Relaxed structures from a DFT study of Ag on Bi's site in Bi2Te3 (R-3m)

They can include metastable forms and reference structures, such as a clean host or a free molecule. Learned potentials proposed many of the starting structures, and made any amorphous part.

A periodic cell (AgBi37Te57, charge -2), relaxed in r2SCAN+rVV10:
95
Lattice="-4.3949 10.1496 -10.4599 -15.3822 3.8061 0 -4.3949 12.687 10.4599" pbc="T T T"
Bi -17.594 12.685 -8.427
Bi -13.191 12.693 -8.41
Bi -8.794 12.695 -8.426
Te -4.403 7.608 -6.705
Te -15.392 11.423 -6.694
Te -10.987 11.426 -6.7
Te -6.6 11.42 -6.707
Te -17.588 15.224 -6.702
Te -13.195 15.222 -6.697
Te -8.793 15.242 -6.685
Te -10.978 6.344 -3.761
Te -13.181 10.153 -3.762
Te -10.968 13.944 -3.753
Te -8.786 17.761 -3.777
Te -6.575 6.354 -3.731
Te -17.589 10.166 -3.728
Te -8.771 10.155 -3.74
Te -4.389 10.152 -3.74
Te -6.577 13.944 -3.738
Te -15.397 13.963 -3.726
Te -17.577 17.745 -3.724
Te -13.238 17.728 -3.718
Bi -13.188 5.075 -2.052
Bi -11.009 16.466 -2.064
Bi -6.598 16.491 -2.05
Bi -13.194 20.255 -2.059
Bi -8.806 20.296 -2.061
Bi -8.772 5.082 -2.039
Bi -15.379 8.888 -2.037
Bi -10.97 8.892 -2.042
Bi -6.565 8.901 -1.994
Bi -17.575 12.703 -1.992
Bi -13.147 12.7 -2.048
Bi -19.765 16.481 -1.995
Bi -17.564 20.298 -2.03
Bi -4.388 5.195 -1.92
Bi -8.694 12.645 -1.941
Bi -15.463 16.439 -1.926
Te -10.991 3.8 -0.003
Te -6.603 3.796 -0.001
Te -2.193 3.8 0
Te -13.185 7.608 -0.005
Te -8.796 7.605 -0.003
Te -4.404 7.673 0.039
Te -15.381 11.421 0.005
Te -10.99 11.416 -0.008
Te -6.56 11.397 0.018
Te -17.637 15.192 0.044
Te -13.163 15.221 0.004
Te -8.787 15.239 -0.01
Te -19.779 19.038 0.008
Te -15.363 19.039 0.015
Te -10.984 19.031 0.002
Te -21.972 22.838 -0.001
Te -17.576 22.834 0.009
Te -13.178 22.844 0.004
Te -8.786 22.829 -0.003
Bi -15.39 6.345 2.038
Bi -10.985 6.339 2.045
Bi -13.178 10.143 2.041
Bi -10.975 13.938 2.039
Bi -13.207 17.741 2.036
Bi -8.794 17.743 2.036
Bi -19.782 21.568 2.043
Bi -15.395 21.558 2.043
Bi -10.999 21.551 2.027
Bi -6.586 6.397 2.081
Bi -8.735 10.126 2.075
Bi -17.585 10.205 2.069
Bi -15.436 13.925 2.06
Bi -6.554 13.915 2.067
Bi -17.637 17.714 2.064
Ag -4.395 10.106 2.845
Te -13.174 12.686 3.746
Te -6.654 8.843 3.781
Te -15.381 8.876 3.752
Te -10.99 8.879 3.754
Te -17.51 12.652 3.785
Te -8.774 12.672 3.775
Te -19.78 16.532 3.762
Te -15.397 16.48 3.767
Te -10.985 16.481 3.759
Te -6.6 16.49 3.755
Te -17.581 20.299 3.754
Te -13.188 20.291 3.761
Te -15.353 11.403 6.709
Te -10.982 11.412 6.703
Te -6.589 11.414 6.69
Te -17.574 15.215 6.689
Te -13.171 15.221 6.702
Te -8.786 15.263 6.728
Te -19.775 19.047 6.702
Bi -15.372 13.947 8.413
Bi -10.95 13.982 8.418
Bi -6.613 13.98 8.408

A periodic cell (AgBi37Te57), relaxed in r2SCAN+rVV10:
95
Lattice="-4.3949 10.1496 -10.4599 -15.3822 3.8061 0 -4.3949 12.687 10.4599" pbc="T T T"
Bi -17.6 12.711 -8.435
Bi -13.159 12.723 -8.405
Bi -8.767 12.739 -8.449
Te -4.404 7.645 -6.69
Te -6.599 11.44 -6.72
Te -15.385 11.478 -6.697
Te -10.966 11.467 -6.704
Te -17.594 15.238 -6.715
Te -13.181 15.262 -6.708
Te -8.786 15.251 -6.704
Te -10.965 6.332 -3.777
Te -6.571 6.369 -3.751
Te -13.183 10.189 -3.763
Te -17.578 10.222 -3.737
Te -8.768 10.17 -3.73
Te -4.415 10.204 -3.732
Te -6.572 13.936 -3.707
Te -15.397 13.998 -3.726
Te -10.919 13.96 -3.734
Te -17.59 17.74 -3.691
Te -13.256 17.693 -3.679
Te -8.799 17.711 -3.736
Bi -8.75 5.089 -2.056
Bi -13.103 12.75 -2.066
Bi -4.374 5.129 -2.004
Bi -10.981 8.894 -2.049
Bi -6.576 8.901 -1.986
Bi -17.62 12.77 -2.021
Bi -11.026 16.458 -2.021
Bi -6.599 16.471 -2.015
Bi -13.246 20.244 -2.018
Bi -8.799 20.24 -2.018
Bi -17.605 20.288 -2
Bi -15.376 9.101 -1.946
Bi -8.675 12.626 -1.911
Bi -15.473 16.437 -1.917
Bi -19.773 16.502 -1.948
Te -2.181 3.773 -0.059
Te -13.195 7.577 -0.056
Te -15.372 11.393 -0.057
Te -11.01 3.808 -0.048
Te -6.593 3.812 -0.023
Te -8.799 7.609 -0.013
Te -4.39 7.584 -0.041
Te -11.005 11.409 -0.012
Te -13.191 15.198 0.035
Te -11.014 19.019 0.03
Te -21.98 22.826 0.025
Te -17.568 22.833 0.044
Te -13.159 22.853 -0.031
Te -6.53 11.393 0.091
Te -8.761 15.203 0.088
Te -19.787 19.031 0.095
Te -15.435 18.998 0.112
Te -17.727 15.158 0.179
Bi -15.389 6.337 2.001
Bi -10.993 6.349 2.033
Ag -4.306 9.859 1.971
Bi -13.154 10.086 2.04
Bi -10.976 21.58 2.033
Bi -6.582 6.435 2.056
Bi -17.577 10.171 2.067
Bi -8.732 10.15 2.064
Bi -11.019 13.92 2.071
Bi -17.597 17.831 2.14
Bi -13.18 17.755 2.079
Bi -8.828 17.782 2.059
Bi -19.782 21.626 2.059
Bi -15.354 21.597 2.065
Bi -15.445 13.996 2.185
Bi -6.643 14.028 2.151
Te -6.469 8.991 3.633
Te -15.382 8.849 3.741
Te -17.626 12.69 3.727
Te -10.98 8.854 3.761
Te -13.2 12.623 3.771
Te -8.823 12.662 3.803
Te -15.381 16.498 3.845
Te -10.996 16.468 3.789
Te -6.639 16.573 3.797
Te -13.166 20.31 3.778
Te -17.539 20.379 3.791
Te -19.796 16.8 4.2
Te -19.782 18.664 6.319
Te -6.661 11.279 6.712
Te -15.381 11.37 6.719
Te -11.022 11.373 6.729
Te -17.542 15.092 6.705
Te -13.182 15.201 6.702
Te -8.811 15.187 6.668
Bi -6.659 13.853 8.332
Bi -17.523 17.643 8.345
Bi -15.338 13.904 8.447
Bi -10.969 13.977 8.407
Te -4.398 12.667 10.426

A periodic cell (AgBi37Te57, charge -1, atomic moments summing to 0.6 μB), relaxed in r2SCAN+rVV10:
95
Lattice="-4.3949 10.1496 -10.4599 -15.3822 3.8061 0 -4.3949 12.687 10.4599" pbc="T T T"
Bi -17.589 12.686 -8.416
Bi -13.187 12.698 -8.411
Bi -8.797 12.707 -8.419
Te -4.405 7.612 -6.702
Te -15.387 11.42 -6.696
Te -10.988 11.423 -6.703
Te -6.601 11.429 -6.7
Te -17.586 15.228 -6.694
Te -13.191 15.227 -6.68
Te -8.785 15.251 -6.683
Te -10.977 6.35 -3.752
Te -13.171 10.15 -3.759
Te -4.39 10.156 -3.754
Te -17.573 17.764 -3.754
Te -13.173 17.768 -3.769
Te -8.782 17.778 -3.772
Te -6.582 6.36 -3.734
Te -17.582 10.163 -3.746
Te -8.776 10.158 -3.738
Te -10.945 13.945 -3.737
Te -15.371 13.956 -3.749
Te -6.585 13.957 -3.748
Bi -15.374 8.885 -2.052
Bi -10.998 16.503 -2.055
Bi -17.578 20.315 -2.057
Bi -13.187 20.284 -2.063
Bi -8.797 20.312 -2.054
Bi -13.182 5.079 -2.046
Bi -8.779 5.089 -2.023
Bi -4.386 5.15 -1.976
Bi -10.972 8.89 -2.024
Bi -6.574 8.903 -2.012
Bi -17.565 12.708 -2.023
Bi -13.15 12.691 -2.028
Bi -8.731 12.672 -1.982
Bi -19.763 16.498 -2.024
Bi -15.416 16.47 -1.995
Bi -6.599 16.506 -2.049
Te -15.383 3.816 0.008
Te -10.99 3.812 0.008
Te -6.595 3.822 0.007
Te -2.194 3.821 0.007
Te -13.185 7.615 0.003
Te -8.786 7.618 0.013
Te -15.376 11.414 -0.013
Te -10.979 11.421 0.002
Te -17.577 15.229 -0.031
Te -13.168 15.229 -0.006
Te -8.788 15.228 0.005
Te -19.78 19.044 -0.006
Te -15.38 19.047 -0.013
Te -10.982 19.038 0.001
Te -21.977 22.844 0.001
Te -17.584 22.841 0
Te -13.187 22.848 0.01
Te -4.395 7.75 0.084
Te -6.492 11.369 0.071
Ag -4.48 10.11 1.938
Bi -10.994 13.943 2.045
Bi -6.574 13.916 2.044
Bi -15.44 13.95 2.037
Bi -17.621 17.72 2.026
Bi -8.792 17.747 2.043
Bi -13.202 17.756 2.032
Bi -19.788 21.56 2.045
Bi -15.401 21.558 2.04
Bi -10.999 21.569 2.038
Bi -10.988 6.349 2.057
Bi -15.392 6.362 2.053
Bi -6.598 6.417 2.116
Bi -8.743 10.121 2.108
Bi -17.601 10.211 2.054
Bi -13.185 10.154 2.05
Te -17.739 12.801 3.599
Te -19.772 16.294 3.586
Te -6.573 8.911 3.743
Te -15.399 16.491 3.749
Te -15.39 8.907 3.766
Te -10.995 8.886 3.776
Te -13.209 12.694 3.758
Te -8.782 12.693 3.779
Te -10.997 16.493 3.757
Te -6.59 16.48 3.763
Te -17.596 20.278 3.754
Te -13.195 20.299 3.758
Te -15.398 11.438 6.68
Te -10.982 11.439 6.699
Te -6.587 11.44 6.695
Te -17.576 15.231 6.693
Te -13.178 15.237 6.711
Te -8.788 15.281 6.74
Te -19.777 19.013 6.687
Bi -15.385 13.966 8.416
Bi -10.977 13.991 8.446
Bi -6.596 13.976 8.429

A periodic cell (AgBi19Te30, charge -2), relaxed in r2SCAN+rVV10:
50
Lattice="-10.9873 3.8061 0 -2.1975 6.3435 -10.4599 -2.1975 -8.8809 -10.4599" pbc="T T T"
Bi -13.167 -0.032 -18.892
Bi -8.754 0.027 -18.886
Te -10.983 -1.325 -17.16
Te -8.827 2.443 -17.163
Te -13.174 2.494 -17.176
Te -6.583 -1.303 -17.147
Te -13.144 -2.502 -14.271
Te -8.731 -2.494 -14.275
Te -4.347 -2.492 -14.28
Te -6.541 1.315 -14.299
Te -10.969 1.295 -14.247
Te -13.12 5.099 -14.238
Bi -10.949 -3.786 -12.54
Bi -6.532 -3.779 -12.488
Bi -13.135 0.01 -12.524
Bi -8.702 -0.004 -12.497
Bi -4.365 0.001 -12.514
Bi -6.589 3.841 -12.545
Bi -13.187 7.631 -12.542
Bi -11.023 3.762 -12.427
Te -8.763 -5.075 -10.492
Te -10.956 -1.268 -10.503
Te -6.545 -1.272 -10.503
Te -13.177 2.536 -10.473
Te -8.756 2.531 -10.477
Te -4.373 2.538 -10.48
Te -6.573 6.327 -10.495
Te -10.958 6.354 -10.489
Te -4.388 -4.93 -10.397
Bi -2.165 -6.322 -8.419
Bi -8.706 -2.591 -8.434
Bi -11.005 1.21 -8.406
Bi -6.543 1.199 -8.397
Bi -2.236 1.183 -8.423
Bi -8.786 5.039 -8.439
Bi -4.372 5.059 -8.434
Ag -4.365 -2.698 -7.826
Te -2.131 -3.9 -6.68
Te -8.772 -0.069 -6.679
Te -4.388 -0.109 -6.746
Te -11.001 3.737 -6.676
Te -6.588 3.756 -6.686
Te -2.196 3.758 -6.699
Te -6.566 -1.238 -3.817
Te -2.179 -1.18 -3.804
Te -8.75 2.578 -3.827
Te -4.339 2.586 -3.817
Bi -6.569 1.248 -2.096
Bi -2.176 1.384 -2.003
Te -10.962 3.803 -0.035

A periodic cell (AgBi19Te30, charge -2), relaxed in r2SCAN+rVV10:
50
Lattice="-10.9873 3.8061 0 -2.1975 6.3435 -10.4599 -2.1975 -8.8809 -10.4599" pbc="T T T"
Bi -13.181 -0.022 -18.881
Bi -8.759 0.051 -18.875
Te -13.176 2.501 -17.157
Te -10.995 -1.304 -17.147
Te -6.6 -1.291 -17.136
Te -13.159 -2.49 -14.264
Te -8.748 -2.482 -14.261
Te -4.362 -2.48 -14.268
Te -6.552 1.321 -14.282
Te -8.786 5.107 -14.253
Te -10.962 1.312 -14.241
Te -13.138 5.104 -14.229
Bi -10.964 -3.777 -12.529
Bi -6.549 -3.774 -12.479
Bi -13.137 0.027 -12.522
Bi -8.706 0.004 -12.477
Bi -4.375 0.017 -12.505
Bi -6.605 3.851 -12.526
Bi -13.208 7.646 -12.533
Bi -11.04 3.766 -12.413
Te -8.782 -5.065 -10.48
Te -10.969 -1.259 -10.49
Te -6.55 -1.267 -10.481
Te -8.775 2.542 -10.461
Te -4.39 2.545 -10.463
Te -6.593 6.338 -10.481
Te -10.981 6.358 -10.466
Te -4.394 -4.94 -10.407
Te -2.232 -1.281 -10.43
Bi -2.163 -6.308 -8.392
Bi -8.704 -2.577 -8.417
Bi -11.018 1.22 -8.392
Bi -6.556 1.216 -8.38
Bi -2.253 1.202 -8.404
Bi -8.802 5.053 -8.418
Bi -4.389 5.069 -8.419
Ag -4.311 -2.618 -8.048
Te -6.567 -3.851 -6.739
Te -2.167 -3.873 -6.682
Te -8.783 -0.063 -6.663
Te -4.407 -0.116 -6.742
Te -11.02 3.748 -6.661
Te -6.604 3.772 -6.665
Te -2.214 3.771 -6.681
Te -2.201 -1.182 -3.796
Te -8.767 2.582 -3.815
Te -4.362 2.588 -3.806
Bi -6.587 1.26 -2.073
Bi -2.19 1.393 -1.993
Te -10.981 3.81 -0.025

The host's own cell (Bi2Te3), relaxed in HSE06 with the lattice held:
5
Lattice="-4.3949 0 0 2.1975 -3.8061 0 -2.1975 1.2687 10.4599" pbc="T T T"
Te 0 0 0
Bi -2.197 -1.269 2.03
Te 0 -2.537 3.724
Te -4.395 0 6.736
Bi -2.197 -1.269 8.43

A periodic cell (AgBi19Te30), relaxed in HSE06:
50
Lattice="-10.9873 3.8061 0 -2.1975 6.3435 -10.4599 -2.1975 -8.8809 -10.4599" pbc="T T T"
Bi -13.132 0.065 -18.862
Bi -8.768 0.073 -18.922
Te -10.994 -1.252 -17.171
Te -6.617 -1.263 -17.18
Te -13.192 2.539 -17.17
Te -13.171 -2.488 -14.267
Te -8.78 -2.451 -14.253
Te -6.563 1.311 -14.251
Te -4.386 -2.455 -14.249
Te -11.019 1.315 -14.191
Te -13.123 5.076 -14.171
Te -8.9 4.987 -14.122
Bi -10.966 -3.765 -12.546
Bi -13.192 0.004 -12.512
Bi -8.777 0.036 -12.516
Bi -4.369 0.045 -12.508
Bi -6.597 3.787 -12.457
Bi -13.228 7.615 -12.484
Bi -6.56 -3.546 -12.379
Bi -11.11 3.725 -12.376
Te -4.44 -5.138 -10.579
Te -8.789 -5.051 -10.512
Te -6.584 -1.298 -10.546
Te -11.014 -1.246 -10.513
Te -6.611 6.33 -10.488
Te -8.726 2.487 -10.371
Te -4.413 2.512 -10.424
Te -11.03 6.333 -10.409
Te -2.368 -1.332 -10.298
Ag -4.176 -2.946 -8.512
Bi -4.378 5.144 -8.465
Bi -2.169 -6.261 -8.397
Bi -8.737 -2.564 -8.446
Bi -11.044 1.238 -8.379
Bi -8.82 5.113 -8.427
Bi -2.181 1.312 -8.311
Bi -6.617 1.409 -8.207
Te -6.452 -3.725 -6.931
Te -2.178 -3.859 -6.679
Te -8.808 -0.054 -6.675
Te -10.985 3.76 -6.658
Te -2.173 3.865 -6.723
Te -6.652 3.869 -6.643
Te -4.415 0.356 -6.113
Te -4.421 2.254 -4.134
Te -2.176 -1.334 -3.799
Te -8.826 2.548 -3.777
Bi -6.677 1.162 -2.09
Bi -2.144 1.217 -2.093
Te -0.038 0.024 -0.056

A periodic cell (AgBi19Te30, charge -1, net moment 1 μB), relaxed in HSE06:
50
Lattice="-10.9873 3.8061 0 -2.1975 6.3435 -10.4599 -2.1975 -8.8809 -10.4599" pbc="T T T"
Bi -13.189 -0.019 -18.86
Bi -8.789 0.045 -18.815
Te -11.011 -1.323 -17.152
Te -13.221 2.501 -17.165
Te -6.595 -1.293 -17.137
Te -13.158 -2.499 -14.211
Te -8.75 -2.495 -14.222
Te -4.355 -2.493 -14.223
Te -10.946 1.285 -14.192
Te -6.576 1.326 -14.244
Te -13.174 5.128 -14.192
Te -8.774 5.138 -14.23
Bi -10.972 -3.789 -12.497
Bi -6.562 -3.776 -12.49
Bi -13.145 0.01 -12.483
Bi -8.763 0.029 -12.525
Bi -4.395 0.017 -12.493
Bi -6.618 3.859 -12.504
Bi -13.197 7.646 -12.493
Bi -11.029 3.818 -12.437
Te -2.198 -8.877 -10.462
Te -8.782 -5.072 -10.453
Te -10.965 -1.272 -10.473
Te -8.779 2.548 -10.473
Te -4.41 2.541 -10.451
Te -13.16 2.577 -10.499
Te -6.592 6.345 -10.465
Te -10.979 6.354 -10.467
Te -4.404 -4.947 -10.38
Te -6.466 -1.343 -10.37
Ag -4.501 -2.584 -8.518
Bi -2.205 -6.323 -8.428
Bi -8.74 -2.594 -8.364
Bi -6.603 1.207 -8.394
Bi -2.245 1.208 -8.419
Bi -11.036 1.251 -8.436
Bi -8.797 5.052 -8.407
Bi -4.402 5.062 -8.397
Te -2.39 -3.728 -6.91
Te -4.418 -0.207 -6.827
Te -6.615 -3.869 -6.702
Te -8.835 -0.057 -6.679
Te -2.227 3.746 -6.695
Te -11.024 3.753 -6.7
Te -6.612 3.752 -6.681
Te -2.178 -1.199 -3.753
Te -8.774 2.579 -3.764
Te -4.354 2.584 -3.775
Bi -6.585 1.275 -2.053
Bi -2.192 1.318 -2.028

A periodic cell (AgBi19Te30, charge -2), relaxed in HSE06:
50
Lattice="-10.9873 3.8061 0 -2.1975 6.3435 -10.4599 -2.1975 -8.8809 -10.4599" pbc="T T T"
Bi -13.183 -0.036 -18.91
Bi -8.771 0.015 -18.903
Te -11.005 -1.33 -17.201
Te -6.601 -1.301 -17.182
Te -8.885 2.412 -17.18
Te -13.196 2.489 -17.226
Te -6.543 1.307 -14.273
Te -8.766 5.122 -14.25
Te -13.164 -2.493 -14.243
Te -8.748 -2.492 -14.246
Te -4.36 -2.489 -14.249
Te -10.992 1.286 -14.2
Te -13.127 5.102 -14.207
Bi -6.587 3.849 -12.564
Bi -13.201 7.643 -12.553
Bi -10.969 -3.787 -12.548
Bi -6.548 -3.774 -12.493
Bi -13.15 0.018 -12.517
Bi -8.706 -0.001 -12.491
Bi -4.369 0.004 -12.514
Bi -11.027 3.771 -12.438
Te -8.78 -5.074 -10.501
Te -10.972 -1.271 -10.513
Te -6.575 -1.26 -10.52
Te -8.762 2.535 -10.491
Te -4.381 2.541 -10.49
Te -13.161 2.557 -10.497
Te -6.591 6.324 -10.506
Te -10.965 6.354 -10.501
Te -4.413 -4.987 -10.434
Bi -8.805 5.035 -8.452
Bi -2.179 -6.324 -8.434
Bi -8.722 -2.594 -8.444
Bi -11.008 1.206 -8.43
Bi -6.548 1.201 -8.414
Bi -2.245 1.186 -8.436
Bi -4.385 5.057 -8.445
Ag -4.389 -2.675 -7.612
Te -2.098 -3.927 -6.696
Te -8.775 -0.07 -6.721
Te -4.396 -0.023 -6.721
Te -11.016 3.734 -6.72
Te -6.604 3.759 -6.729
Te -2.207 3.764 -6.738
Te -2.18 -1.183 -3.791
Te -8.762 2.578 -3.814
Te -4.346 2.603 -3.783
Bi -6.58 1.261 -2.096
Bi -2.19 1.399 -1.99
Te -10.978 3.797 -0.047

A periodic cell (AgBi19Te30, net moment 2 μB), relaxed in HSE06:
50
Lattice="-10.9873 3.8061 0 -2.1975 6.3435 -10.4599 -2.1975 -8.8809 -10.4599" pbc="T T T"
Bi -8.764 0.008 -18.896
Bi -13.187 0.012 -18.839
Te -6.602 -1.286 -17.156
Te -13.205 2.523 -17.164
Te -10.979 -1.273 -17.146
Te -13.164 -2.493 -14.235
Te -8.764 -2.492 -14.226
Te -4.365 -2.49 -14.242
Te -10.93 1.303 -14.156
Te -6.58 1.306 -14.232
Te -13.159 5.11 -14.177
Te -8.834 5.098 -14.157
Bi -10.985 -3.792 -12.506
Bi -6.567 -3.772 -12.501
Bi -13.166 0.003 -12.521
Bi -8.769 0.021 -12.503
Bi -4.393 0.014 -12.49
Bi -6.592 3.824 -12.501
Bi -13.219 7.636 -12.495
Bi -11.026 3.833 -12.406
Te -2.208 -8.875 -10.457
Te -8.788 -5.065 -10.466
Te -4.404 -5.08 -10.5
Te -10.981 -1.262 -10.474
Te -6.6 6.336 -10.451
Te -6.461 -1.352 -10.376
Te -2.297 -1.301 -10.363
Te -8.781 2.541 -10.426
Te -4.413 2.525 -10.432
Te -11.009 6.342 -10.432
Ag -4.396 -2.463 -8.554
Bi -2.2 -6.323 -8.432
Bi -8.735 -2.545 -8.411
Bi -2.23 1.238 -8.36
Bi -11.03 1.263 -8.42
Bi -8.809 5.066 -8.386
Bi -4.392 5.069 -8.389
Bi -6.602 1.254 -8.334
Te -6.406 -3.738 -6.901
Te -2.404 -3.732 -6.883
Te -8.841 -0.059 -6.662
Te -4.427 -0.078 -6.653
Te -11.021 3.751 -6.662
Te -6.615 3.772 -6.656
Te -2.218 3.781 -6.665
Te -2.195 -1.265 -3.788
Te -4.388 2.54 -3.803
Te -8.788 2.567 -3.759
Bi -6.603 1.288 -2.026
Bi -2.195 1.317 -2.032

The host's own cell (Bi2Te3), relaxed in DD-RSH-CAM with the lattice held:
5
Lattice="-4.3949 0 0 2.1975 -3.8061 0 -2.1975 1.2687 10.4599" pbc="T T T"
Te 0 0 0
Bi -2.197 -1.269 2.04
Te 0 -2.537 3.753
Te -4.395 0 6.707
Bi -2.197 -1.269 8.42

A periodic cell (AgBi19Te30), relaxed in DD-RSH-CAM with forces of up to 0.10 eV/Å left:
50
Lattice="-10.9873 3.8061 0 -2.1975 6.3435 -10.4599 -2.1975 -8.8809 -10.4599" pbc="T T T"
Bi -13.147 0.059 -18.854
Bi -8.762 0.069 -18.91
Te -10.991 -1.251 -17.153
Te -6.616 -1.269 -17.151
Te -13.191 2.534 -17.155
Te -13.17 -2.484 -14.295
Te -8.772 -2.454 -14.275
Te -4.383 -2.463 -14.282
Te -6.559 1.318 -14.276
Te -11.013 1.321 -14.21
Te -13.122 5.085 -14.184
Te -8.894 5.004 -14.138
Bi -10.972 -3.77 -12.558
Bi -13.188 0.005 -12.532
Bi -8.772 0.038 -12.527
Bi -4.375 0.038 -12.523
Bi -6.6 3.789 -12.47
Bi -13.226 7.618 -12.493
Bi -6.556 -3.559 -12.396
Bi -11.1 3.73 -12.385
Te -4.432 -5.13 -10.574
Te -8.786 -5.05 -10.508
Te -6.588 -1.288 -10.55
Te -11.009 -1.245 -10.514
Te -6.613 6.336 -10.483
Te -8.736 2.487 -10.374
Te -4.416 2.505 -10.425
Te -11.034 6.331 -10.409
Te -2.365 -1.337 -10.301
Ag -4.181 -2.925 -8.51
Bi -4.38 5.14 -8.451
Bi -2.174 -6.268 -8.391
Bi -8.738 -2.554 -8.44
Bi -11.042 1.239 -8.368
Bi -8.82 5.105 -8.41
Bi -2.19 1.291 -8.304
Bi -6.615 1.386 -8.205
Te -6.45 -3.721 -6.916
Te -2.188 -3.857 -6.661
Te -2.188 3.846 -6.694
Te -8.813 -0.061 -6.648
Te -10.987 3.753 -6.626
Te -6.641 3.849 -6.618
Te -4.425 0.349 -6.104
Te -4.412 2.28 -4.127
Te -2.183 -1.316 -3.819
Te -8.826 2.55 -3.807
Bi -6.674 1.177 -2.089
Bi -2.146 1.229 -2.1
Te -0.03 0.025 -0.049

A periodic cell (AgBi19Te30, charge -1, net moment 1 μB), relaxed in DD-RSH-CAM:
50
Lattice="-10.9873 3.8061 0 -2.1975 6.3435 -10.4599 -2.1975 -8.8809 -10.4599" pbc="T T T"
Bi -13.189 -0.019 -18.85
Bi -8.787 0.044 -18.805
Te -11.011 -1.327 -17.124
Te -6.596 -1.298 -17.106
Te -13.222 2.499 -17.141
Te -8.814 2.471 -17.131
Te -8.747 -2.491 -14.253
Te -4.353 -2.491 -14.255
Te -6.574 1.333 -14.28
Te -13.155 -2.499 -14.242
Te -10.945 1.291 -14.222
Te -13.172 5.13 -14.217
Bi -10.97 -3.79 -12.508
Bi -6.562 -3.778 -12.501
Bi -13.142 0.009 -12.496
Bi -8.761 0.031 -12.538
Bi -4.397 0.018 -12.504
Bi -6.615 3.856 -12.515
Bi -13.197 7.646 -12.504
Bi -11.024 3.819 -12.448
Te -2.199 -8.877 -10.463
Te -8.782 -5.071 -10.452
Te -10.962 -1.272 -10.473
Te -8.78 2.547 -10.472
Te -4.411 2.541 -10.451
Te -13.161 2.577 -10.5
Te -6.592 6.348 -10.464
Te -10.982 6.354 -10.465
Te -4.404 -4.955 -10.387
Te -6.474 -1.34 -10.378
Ag -4.498 -2.579 -8.505
Bi -2.208 -6.322 -8.418
Bi -8.74 -2.59 -8.356
Bi -11.038 1.25 -8.423
Bi -6.605 1.206 -8.384
Bi -2.248 1.208 -8.405
Bi -8.798 5.052 -8.396
Bi -4.404 5.062 -8.386
Te -2.382 -3.737 -6.868
Te -4.424 -0.196 -6.782
Te -11.027 3.75 -6.669
Te -6.615 3.747 -6.651
Te -2.229 3.743 -6.666
Te -8.838 -0.06 -6.647
Te -6.577 -1.201 -3.796
Te -2.179 -1.204 -3.787
Te -8.772 2.582 -3.794
Te -4.353 2.583 -3.809
Bi -6.584 1.278 -2.062
Bi -2.189 1.315 -2.042

A periodic cell (AgBi19Te30, charge -2), relaxed in DD-RSH-CAM:
50
Lattice="-10.9873 3.8061 0 -2.1975 6.3435 -10.4599 -2.1975 -8.8809 -10.4599" pbc="T T T"
Bi -13.183 -0.037 -18.899
Bi -8.772 0.012 -18.894
Te -11.004 -1.334 -17.173
Te -6.604 -1.306 -17.152
Te -8.89 2.403 -17.153
Te -13.199 2.486 -17.2
Te -13.162 -2.493 -14.273
Te -8.744 -2.487 -14.275
Te -4.358 -2.486 -14.279
Te -6.541 1.311 -14.302
Te -10.989 1.289 -14.228
Te -13.119 5.104 -14.23
Bi -10.967 -3.787 -12.559
Bi -6.586 3.847 -12.574
Bi -13.2 7.642 -12.564
Bi -6.548 -3.777 -12.505
Bi -13.148 0.017 -12.529
Bi -8.708 0.001 -12.502
Bi -4.368 0.004 -12.525
Bi -11.021 3.772 -12.446
Te -8.78 -5.073 -10.5
Te -10.971 -1.271 -10.511
Te -6.571 -1.263 -10.52
Te -8.76 2.534 -10.487
Te -4.382 2.54 -10.49
Te -13.164 2.554 -10.495
Te -6.591 6.325 -10.506
Te -10.968 6.353 -10.499
Te -4.412 -4.981 -10.434
Bi -2.183 -6.326 -8.425
Bi -8.723 -2.592 -8.434
Bi -11.009 1.207 -8.419
Bi -6.55 1.202 -8.403
Bi -2.246 1.187 -8.424
Bi -8.806 5.035 -8.441
Bi -4.387 5.056 -8.434
Ag -4.391 -2.671 -7.62
Te -2.098 -3.932 -6.667
Te -8.777 -0.073 -6.691
Te -4.399 -0.02 -6.689
Te -11.018 3.731 -6.69
Te -6.607 3.756 -6.699
Te -2.209 3.762 -6.709
Te -6.57 -1.218 -3.816
Te -2.181 -1.178 -3.82
Te -8.761 2.582 -3.843
Te -4.344 2.603 -3.814
Bi -6.579 1.264 -2.105
Bi -2.189 1.398 -2.001
Te -10.977 3.798 -0.046

A periodic cell (AgBi19Te30, net moment 2 μB), relaxed in DD-RSH-CAM:
50
Lattice="-10.9873 3.8061 0 -2.1975 6.3435 -10.4599 -2.1975 -8.8809 -10.4599" pbc="T T T"
Bi -8.772 0.018 -18.862
Bi -13.18 0.01 -18.824
Te -10.987 -1.295 -17.106
Te -6.596 -1.289 -17.121
Te -13.196 2.517 -17.128
Te -13.161 -2.493 -14.278
Te -8.771 -2.491 -14.269
Te -4.369 -2.488 -14.275
Te -6.583 1.305 -14.278
Te -10.928 1.32 -14.217
Te -13.166 5.112 -14.228
Te -8.832 5.113 -14.202
Bi -10.987 -3.787 -12.519
Bi -6.572 -3.768 -12.511
Bi -13.15 0.007 -12.543
Bi -8.765 0.017 -12.52
Bi -4.393 0.015 -12.506
Bi -6.603 3.822 -12.519
Bi -13.221 7.628 -12.513
Bi -11.042 3.824 -12.416
Te -2.207 -8.874 -10.459
Te -8.789 -5.058 -10.465
Te -4.401 -5.083 -10.504
Te -10.977 -1.263 -10.475
Te -6.597 6.334 -10.459
Te -6.489 -1.332 -10.412
Te -2.271 -1.295 -10.393
Te -8.78 2.538 -10.432
Te -4.416 2.528 -10.438
Te -11.01 6.344 -10.441
Ag -4.415 -2.46 -8.495
Bi -2.18 -6.318 -8.404
Bi -8.714 -2.554 -8.39
Bi -11.031 1.255 -8.412
Bi -8.811 5.067 -8.381
Bi -4.389 5.066 -8.379
Bi -6.584 1.248 -8.317
Bi -2.24 1.232 -8.347
Te -6.478 -3.797 -6.801
Te -2.354 -3.748 -6.8
Te -8.826 -0.06 -6.63
Te -4.418 -0.021 -6.569
Te -11.022 3.744 -6.636
Te -6.623 3.771 -6.632
Te -2.21 3.779 -6.637
Te -2.2 -1.268 -3.833
Te -4.39 2.541 -3.845
Te -8.79 2.574 -3.793
Bi -6.605 1.288 -2.039
Bi -2.196 1.328 -2.048
